At the HSE06 level, Ba1 Ni1 O2(100) surface in Cmcm, #63 (8.4 Å film) (remark: doubtful: it includes the strain energy of another functional's geometry) shows an E_surf of 1.3 J m⁻². At the LDA level, F3 Pd1(101̄0) surface in P321, #150 (6.3 Å film) shows a theoretical minimum vertical band gap of 0.146 eV. At the TM level, Ge1 Ti2 in I4/mmm, #139 (remark: doubtful: it includes the strain energy of another functional's geometry) shows a ΔE_f of -0.7 eV/atom. At the r²SCAN+D3(BJ) level, N replacing S (site 2 of 3) in S3 Se1 Sn1 Ta1 in P3m1, #156 (1 in 12) (remark: doubtful) shows an energy of substitution of 2.4 eV. According to r²SCAN+SOC, a neutral P-on-Se antisite in La3 P1 Se2 in Immm, #71 (30-atom cell) has a near-Fermi-level density of states (DOS, window half-width ≈ 0.4 eV) of 0.430 states/eV per atom. At the rSCAN level, Ni2 O4 Sn1 in Fd3̄m, #227 shows a magnetic moment of 0.6 Bohr magnetons per atom. According to optB86b-vdW, Ga replacing B in Al1 B2 in P6/mmm, #191 (1 in 48) has a near-Fermi-level density of states (DOS, window half-width ≈ 0.4 eV) of 0.127 states/eV per atom. When FeTiO3 (R-3) is measured, the volume is 10.53 Å³/atom (diffraction). According to r2SCAN, ilmenite FeTiO3 in R-3 has an average volume per atom of 10 Å3/atom. At the HSE06 level, Cd replacing Al in Ag1 Al1 Pd1 Pt1 in P4mm, #99 (1 in 8) shows a near-Fermi-level density of states (DOS, window half-width ≈ 0.4 eV) of 0.219 states/eV per atom. According to rMS-RPBEl, a neutral Ga-on-Rh antisite (next to 4 Ga and 8 Rh) in CrRh6Ga in P4/mmm (32-atom cell, from the pure elements) (remark: doubtful: it includes the strain energy of another functional's geometry) has a formation energy of -0.8 eV. At the HISS level, Zr replacing La in Ag3 La1 Zn2 in P6₃/mmc, #194 (1 in 6) shows a near-Fermi-level density of states (DOS, window half-width ≈ 0.4 eV) of 0.387 states/eV per atom. According to PBEsol+D3(BJ), Tl replacing Cd (site 2 of 4) in ordered CdS₀.₇₅Te₀.₂₅ in Pm, #6 (1 in 16) (remark: doubtful: it includes the strain energy of another functional's geometry) has an energy of substitution of 1.2 eV. At the HSE06 level, a neutral Ne interstitial in K2SiAs2 in Ibam (30-atom cell, from the pure elements) (remark: doubtful: it includes the strain energy of another functional's geometry) shows a formation energy of 0.6 eV. At the r²SCAN+SOC level, Mg1 Rh1 Sb1(110) surface in F4̄3m, #216 (10.9 Å film) shows a near-Fermi-level density of states (DOS, window half-width ≈ 0.2 eV) of 0.662 states/eV per atom. According to MS1, Ga2 O6 Sr3(101) surface in I4/mmm, #139 (11.3 Å film) (remark: doubtful: it includes the strain energy of another functional's geometry) has an E_surf of 0.8 J m⁻². According to PBEsol, WCu4Al3 in P4/mmm has a wavenumber of the lowest-lying optical phonon at the Brillouin zone centre (negative if imaginary) of 79.73 cm^-1. At the r2SCAN level, Ag1 Cu1 In2 Te4(100) surface in I4̄2m, #121 (12.6 Å film) shows an electron affinity χ of 4.8 eV. At the r²SCAN+rVV10 level, an atomically thin sheet of As1 Sn1 Te3 in R3m, #160 (3 layers) shows a work function of 5.0 eV. According to r2SCAN, Ge replacing Bi (9-fold site) in Bi3 Sr2 in C2/m, #12 (1 in 15) has a lattice constant a of 9.103 angstrom, a b-axis length of 9.645 angstrom, a lattice constant c of 4.623 angstrom, a doped-site bond distance d_avg, averaged over the 9 nearest neighbours of 3.301 angstrom and a relative change in volume per atom of -1.674 %. According to vdW-DF-cx, a (110) film of Sr4Ca3 (about 10 Å thick ({110} on the underlying cubic axes)) has a work function of 1.2 eV. At the PBEsol level, Ge1 Nb1 Pt1(010) surface in Pnma, #62 (9.8 Å film) shows an E_surf of 2.2 J m⁻². According to HSE06, Au substituting for Cu in NbCo2Cu in Fm-3m (1 in 8) has an energy of substitution of 0.6 eV. According to PBEsol, Ag1 Ni1 Se3(010) surface in C2/m, #12 (17.3 Å film) has a work function of 5.1 eV. At the HSE06 level, Zn replacing Pd in Au6 Pd1 Ti1 in C2/m, #12 (1 in 4) shows an energy of substitution of -0.2 eV. According to r2SCAN, Pb replacing Al in A15 Nb₃Al in Pm3̄n, #223 (1 in 8) has a lattice constant a of 5.205 angstrom, a doped-site bond distance d_avg, averaged over the 12 nearest neighbours of 2.995 angstrom and a relative change in volume per atom of 1.314 %. At the PBEsol level, Be replacing Te in beta-TeO₃ (1 in 8) shows an energy of substitution of 4.7 eV. At the PBEsol+D3(BJ) level, a neutral Al vacancy (site 2 of 3) in ordered Ga₀.₅Al₀.₅As in P3m1, #156 (48-atom cell, from the pure elements) (remark: doubtful: it includes the strain energy of another functional's geometry) shows a formation energy of 3.9 eV. According to HSE06, Ru1 V2(112̄0) surface in P3̄m1, #164 (10.3 Å film) has a theoretical band gap of 0.0 eV. According to optB88-vdW, Au15 Ca12 Ga1 in R3̄, #148 has a near-Fermi-level density of states (DOS, window half-width ≈ 0.4 eV) of 0.458 states/eV per atom. At the HISS level, Ag2 Ge1 S4 Sb1 in Pmn2₁, #31 shows a near-Fermi-level density of states (DOS, window half-width ≈ 0.4 eV) of 0.086 states/eV per atom. According to optB88-vdW, I replacing S (site 2 of 3) in ordered PbS₀.₈₇₅Se₀.₁₂₅ in Cmmm, #65 (1 in 14) (remark: doubtful: it includes the strain energy of another functional's geometry) has an energy of substitution of 0.7 eV. At the PBEsol level, Fe1 K2 O6 Ru1 in R3̄m, #166 shows a magnetic moment of 0.4 Bohr magnetons per atom.